First-principles data

Task: estimate the revTPSS result for CsCu2Cl3 (Cmcm) (remark: doubtful: it includes the strain energy of another functional's geometry).
Answer: formation energy from the elements -0.90 eV per atom

Task: estimate the DFT-PBEsol result for ordered Na0.5Li0.5MnO2 (P2) (-3% [001] uniaxial strain, lateral dimensions fixed).
Answer: average nearest-neighbor distance 1.962 angstrom, shortest center-to-vertex distance in the O coordination polyhedron 1.866 angstrom and maximum distance from O to its first-shell neighbors 2.340 angstrom

Q: What does DFT-PBE give for monoclinic HfO2 (-3% biaxial strain parallel to (010))?
A: The average volume per atom is 11.4 Å³/atom.
When unstrained HfO2 (P21/c) is measured, the volume is 11.53 Å³/atom (diffraction).

Task: estimate the DFT-r2SCAN result for PdNi6AgIn4 (Pmm2) (+2.25% biaxial strain parallel to (001)).
Answer: near-Fermi-level density of states (DOS, window half-width ≈ 0.4 eV) 0.719 states/eV per atom